{"formula": "Li3TaSe2Te2", "sg": "Cmm2", "case": "+1.5% uniaxial strain along [010]", "xc": "r2SCAN+D3(BJ)", "volume per atom [Å3/atom]": 31.8}
{"formula": "LuAg₂GaS₄", "sg": "I-4", "xc": "GGA-PBEsol", "frequency of the lowest Γ-point optical mode (negative values denote imaginary frequencies) [1/cm]": 27.32}
{"formula": "IrAuIn₂", "sg": "Pmmm", "xc": "GGA-PBEsol", "ω_p ∥ c [eV]": 7.310, "direction-averaged ρλ [10⁻¹⁶ Ω m²]": 11.32, "basal-plane ρλ [10⁻¹⁶ Ω m²]": 13.42, "c-axis resistivity–mean free path product [10⁻¹⁶ Ω m²]": 8.624, "ν (Hill average)": 0.442, "polycrystalline P-wave velocity [km/s]": 3.379}
{"formula": "Ga₃NP₂", "sg": "Pmm2", "xc": "MACE-MPA-0 (machine-learned potential)", "volume per atom [Å3/atom]": 17.6}
{"formula": "Al₂PSb", "sg": "R3m", "case": "at 2 GPa", "xc": "GGA-PBEsol", "remark": "without LO-TO splitting", "ω_max(Γ) [1/cm]": 441}
{"formula": "GaAsS₄", "sg": "I-4", "case": "at 1.5 GPa", "xc": "AM05", "volume per atom [Å3/atom]": 22.6}
{"formula": "CuZnI3Br", "sg": "P1", "xc": "rVV10", "ρ_calc [g/cm^3]": 4.924, "average nearest-neighbor distance ⟨d_NN⟩ [Å]": 2.548, "cell parameter a [Å]": 5.498, "lattice parameter b [Å]": 6.490, "c [Å]": 6.915, "mean distance between the copper site and the 4 closest atoms [Å]": 2.588}
{"formula": "cubic perovskite SrFeO₃", "xc": "rSCAN", "DOS within ~0.2 eV of E_F [states/eV per atom]": 0.171, "spin polarisation near the Fermi level [%]": 11.67, "maximum spin magnetic moment on a single atom [μ_B]": 3.324, "observed": "ordered moment = 2.96 μB (cubic perovskite, single crystal, for Fe, 2 K, single-crystal neutron diffraction)"}
{"formula": "Mg₂Cd₂BeSe₅", "sg": "Imm2", "xc": "r²SCAN", "remark": "without LO-TO splitting", "ω_max(Γ) [1/cm]": 470}
{"formula": "ZnAl₂O₄ spinel", "xc": "r²SCAN", "volume per atom [Å3/atom]": 9.4, "observed": "volume = 9.44 Å³/atom (diffraction)"}
{"formula": "Ir2SnPb3", "sg": "Pn-3m", "case": "+1.5% shear strain between [001] and [110]", "xc": "GGA-PBEsol", "strain-induced change in total energy [meV/atom]": 0.257, "shearing stress [GPa]": 0.231}
{"formula": "BaCa₂Zn", "sg": "P4/mmm", "xc": "vdW-DF-cx", "computed electronic band gap [eV]": 0.00}
{"formula": "Sc₃Ir₂Cu", "sg": "P4/mmm", "xc": "r²SCAN", "remark": "doubtful", "DOS within ~0.2 eV of E_F [states/eV per atom]": 0.433}
{"formula": "WTaPd₄", "sg": "P4/mmm", "xc": "r²SCAN", "c-axis resistivity–mean free path product [10⁻¹⁶ Ω m²]": 12.60}
{"formula": "NbAl₂Mn₃", "sg": "P4/mmm", "xc": "rMS-RPBEl", "remark": "doubtful", "E_form [eV/atom]": -0.19}
{"formula": "Li₂CdZnAs₂", "sg": "R3m", "xc": "LDA", "VRH shear modulus G [GPa]": 38.85, "polycrystalline Young's modulus (Hill) [GPa]": 96.19, "C11 [GPa]": 113.1, "C12 [GPa]": 34.01, "C13 [GPa]": 33.82}
{"formula": "Ru₂Al₃", "sg": "I4/mmm", "xc": "PET-MAD-S 1.6 (machine-learned potential)", "frequency of the lowest Γ-point optical mode (negative values denote imaginary frequencies) [1/cm]": 153.2}
{"formula": "EuMoCoP₂", "sg": "I-4m2", "xc": "r²SCAN", "remark": "doubtful: it relaxed to a cell whose proportions differ from the given one's by over 8%; without LO-TO splitting", "ω_max(Γ) [1/cm]": 432}
{"formula": "Mg₄ZnS₅", "sg": "I4/m", "xc": "r2SCAN+D3(BJ)", "volume per atom [Å3/atom]": 17.0}
{"formula": "AgGa₃As₂Te₂", "sg": "P-4m2", "xc": "LDA", "bulk elastic modulus [GPa]": 62}
{"formula": "Cu₂S₃", "sg": "Fdd2", "xc": "rev-vdW-DF2", "remark": "doubtful: it includes the strain energy of another functional's geometry", "E_form [eV/atom]": -0.19}
{"formula": "NbTi₃Sb₂P₂", "sg": "P3m1", "xc": "r²SCAN", "ρ_calc [g/cm^3]": 6.184, "average nearest-neighbor distance ⟨d_NN⟩ [Å]": 2.542, "cell parameter a [Å]": 3.658, "c [Å]": 12.56, "mean distance between the niobium site and the 3 closest atoms [Å]": 2.481}
{"formula": "ZrZnSn", "sg": "P6₃/mmc", "xc": "GGA-PBEsol", "frequency of the lowest Γ-point optical mode (negative values denote imaginary frequencies) [1/cm]": 47.85}
{"formula": "Pb₂SSe", "sg": "R-3m", "xc": "optB88-vdW", "volume per atom [Å3/atom]": 28.8}